| compound | space group | system | method | remark | result | experiment |
|---|---|---|---|---|---|---|
| rock-salt BaO | - | - | HSE06+D3 | of the electrons alone, at long wavelengths | refractive index 1.93; optical anisotropy Δn 0.000 | refractive index = 1.98 (rock-salt, at 589 nm) |
| CdCl2-type NiCl2 | R-3m, #166 | - | PBE+U | of the electrons alone, at long wavelengths | refractive index 1.78; optical anisotropy Δn 0.332 | - |
| LaNiO2 | P4/mmm | - | vdW-DF3-opt2 | in its own antiferromagnetic order | net magnetization 0.00 μB per atom | - |
| indium phosphide InP | - | - | vdW-DF3-opt2 | - | heat of formation -0.20 eV atom⁻¹ | formation enthalpy = -88.7 kJ/mol, or -0.46 eV/atom (298 K) |
| rock-salt YbS | Fm-3m, #225 | - | HSE06 hybrid DFT | of the electrons alone, at long wavelengths | refractive index 2.50; optical anisotropy Δn 0.000 | - |
| Cu2CoSnS4 | I-42m | - | vdW-DF3-opt2 | - | spin contribution to the Co magnetic moment 1.84 Bohr magnetons | - |
| delta-NbN | - | - | r2SCAN meta-GGA | - | heat of formation -1.10 eV atom⁻¹ | NbN (phase not stated): formation enthalpy = -59 kcal/mol (298 K) |
| skutterudite PrRu4P12 | - | - | rev-vdW-DF2 | - | volume 15.6 Å3/atom | - |
| K4Ge(P2S6)2 | C2/c, #15 | - | revTPSS | - | volume 27.9 Å3/atom | volume = 25.91 Å³/atom (293 K, diffraction) |
| BaCuB2O5 | C2, #5 | - | revPBE | - | a 6.532 angstrom; length of lattice vector b 9.331 angstrom; c lattice constant 4.233 angstrom; crystallographic angle β 96.85 deg | a = 6.485, b = 9.165, c = 3.971 Å (on the paper's own axes) |
| rubidium gold iodide RbAuI3 | C2/m, #12 | - | rev-vdW-DF2 | - | a 13.281 angstrom; length of lattice vector b 7.918 angstrom; c lattice constant 8.636 angstrom; crystallographic angle β 118.25 deg | a = 13.447, b = 7.873, c = 8.767 Å (single crystal, 200 K, single-crystal X-ray diffraction, on the paper's own axes) |
| hexagonal LuMnO3 | P6_3cm, #185 | - | RPBE | - | volume 12.5 Å3/atom | volume = 11.98 Å³/atom (diffraction) |
| stannite Cu2CdSnSe4 | I-42m | - | DFT-LDA | - | heat of formation -0.33 eV atom⁻¹ | - |
| calcium magnesium silicide CaMgSi | Pnma, #62 | - | PBE+D3 | - | heat of formation -0.49 eV atom⁻¹ | - |
| pyrochlore-type La2Zr2O7 | - | - | MS2 | - | shear modulus of a randomly oriented polycrystal 88.2 GPa; E (polycrystalline average) 225 GPa; isotropic Poisson ratio ν 0.276; second-order elastic constant C11 279 GPa; second-order elastic constant C12 112 GPa; second-order elastic constant C13 112 GPa | shear modulus = 94.2 GPa (pyrochlore, ceramic, 298 K, fully dense value, ultrasonic pulse-echo), Young's modulus = 204.6 GPa (polycrystal, 98.75% dense, ultrasonic reflection), Poisson's ratio = 0.268 (pyrochlore, 298 K, ultrasonic pulse-echo) |
| Na2Ga2GeS6 | Fdd2, #43 | - | rVV10 | - | volume 23.9 Å3/atom | volume = 23.31 Å³/atom (293 K, diffraction) |
| CoNb2O6 | Pbcn | - | DFT (PBE) | - | spin contribution to the Co magnetic moment 2.45 Bohr magnetons | - |
| B20 CrSi | - | - | B3LYP | - | spin contribution to the Cr magnetic moment 2.90 Bohr magnetons | - |
| sodium aluminum fluoride Na5Al3F14 | P4/mnc, #128 | - | OFR2 | - | volume 11.4 Å3/atom | volume = 11.63 Å³/atom (diffraction) |
| D022 TiAl3 | I4/mmm | - | RPBE | - | a 3.874 angstrom; c lattice constant 8.679 angstrom | a = 3.84, c = 8.58 Å (D0_22) |
| cubic Fe3O4 | - | - | revPBE+D3 | D3 may have made this false | bulk modulus B0 171 GPa | bulk modulus = 184 GPa (cubic inverse spinel, 300 K, X-ray diffraction in diamond anvil cell) |
| helvine (Be3Mn4Si3O12S) | - | - | revPBE+D3 | D3 may have made this false | bulk modulus B0 115 GPa | bulk modulus = 111 GPa (helvite, single crystal, single-crystal compression) |
| Pb7O4(BO3)Br3 | C2/c | on the r2SCAN structure | LAK | - | calculated electronic band gap 2.40 eV | - |
| Li2GeO3 | Cmc2_1, #36 | on the r2SCAN structure | r2SCAN with independent particles and HSE06's gap | - | electronic dielectric constant 2.80 | - |